First-principles data

When the (110) face of tetragonal tungsten silicide (film thickness 11.3 Å) is calculated with AM05, the E_vac − EF is 4.29 eV. As measured, WSi2 (I4/mmm) has a work function of 4.62 eV. We ran r²SCAN+rVV10 on the (110) face of NiFeMn (#107) (film thickness 6.9 Å) and found that its DOS near EF (about ±0.2 eV) is 0.744 states/eV per atom, its spin polarisation of the electronic states near the Fermi level is -44.13 % and its maximum site-projected spin moment is 3.928 μ_B. We ran PBE on the (100) face of Bi3Ga2In (#119) (film thickness 9.3 Å) and found that its mean nearest-neighbour distance is 2.814 Å, its vertical distance between the film's topmost and bottommost nuclei is 7.685 Å and its minimum nearest-neighbour distance is 2.766 Å. When a Fe_V center in alpha-VSr2O4 (#139) (1 of 5 replaced) is calculated with r2SCAN, the DOS near EF (about ±0.4 eV) is 0.192 states/eV per atom, the spin polarisation of the electronic states near the Fermi level is 76.69 %, the total spin moment ms of the cell is 7.737 μ_B and the maximum site-projected spin moment is 3.828 μ_B. We ran PBEsol on a Vac_Hf^{0} center in Cd6HfCa (#123) (32-atom simulation cell, with respect to the elemental phases) and found that its E_f is 0.95 eV. When a Pd_Ni^{0} center in NiPdSi2 (#31) (32-atom simulation cell, with respect to the elemental phases) is calculated with r2SCAN, the E_f is -0.21 eV. When the (11-20) surface of MgZnTe2 (P3m1) (4.4 Å film) is calculated with r2SCAN, the ionisation energy is 6.09 eV. When NbScC2 (#166) is calculated with PBE, the heat of formation is -0.68 eV/atom. When the (010) face of Ga3PAsSb (#8) (film thickness 8.2 Å) is calculated with r²SCAN+D3(BJ), the calculated Eg^dir is 1.373 eV. We ran rigid-ion Morse (force field) on ordered Sn0.5Si0.5O2 (#65) and found that its volume per atom is 10.1 Å^3/atom. We ran LAK on rocksalt lead monotelluride (#225) and found that its calculated energy gap is 1.37 eV. Experiment gives PbTe (Fm-3m) a band gap of 0.3 eV (rock-salt). We ran PBEsol on the (11-20) surface of Li3LaCSe (P3m1) (8.1 Å film) and found that its electron affinity (EA) is 2.15 eV. When chalcopyrite zinc germanium diarsenide is calculated with LDA, the volume per atom is 21.7 Å^3/atom. In experiments on it, the volume is 22.40 Å³/atom (diffraction). When ordered RuGe0.5Si0.5 (#123) is calculated with PBEsol (remark: without LO-TO splitting), the top zone-centre optical mode is 406 cm^-1. When NiCo2Pt4Fe (#115) is calculated with PBE, the lattice constant a is 3.796 Å, the lattice parameter c is 7.538 Å, the density is 15.48 g/cm3, the mean nearest-neighbour distance is 2.609 Å, the Ni–neighbour distance averaged over the 12 closest atoms is 2.622 Å and the Co–neighbour distance averaged over the 12 closest atoms is 2.679 Å. When the (100) surface of B2Te5 (I4/m) (3.8 Å film) is calculated with r2SCAN (remark: doubtful: the cell's symmetry or starting geometry may have kept it from a lower structure), the surface energy per unit area is 0.35 J m-2. We ran PBEsol on Al4CuAu (#97) and found that its lattice constant a is 6.157 Å, its lattice parameter c is 5.058 Å, its density is 6.381 g/cm3, its mean nearest-neighbour distance is 2.613 Å and its minimum nearest-neighbour distance is 2.529 Å. When the (0001) face of ilmenite cadmium metastannate (film thickness 15.0 Å) is calculated with PBEsol, the surface energy per unit area is 0.58 J m-2. When the (111) face of vacancy-ordered double perovskite dicesium tin hexaiodide (film thickness 13.9 Å) is calculated with PBE, the electron affinity (EA) is 5.22 eV. We ran HSE06@PBE on InYN2 (#166) and found that its calculated Eg^dir is 2.758 eV. When the (110) surface of Mo5As4 (I4/m) (13.5 Å film) is calculated with PBEsol, the E_vac − EF is 4.20 eV. We ran optB86b-vdW on Pb substituting for Mo in MoCoSi (F-43m) (1 in 8) (remark: doubtful) and found that its DOS near EF (about ±0.4 eV) is 0.799 states/eV per atom. When the (11-20) face of ordered Mg0.5Zn0.5Se (#156) (film thickness 6.1 Å) is calculated with PBE+D4, the electron affinity (EA) is 3.48 eV. We ran r2SCAN on Rh2LiSi2 (#127) and found that its DOS near EF (about ±0.4 eV) is 0.234 states/eV per atom.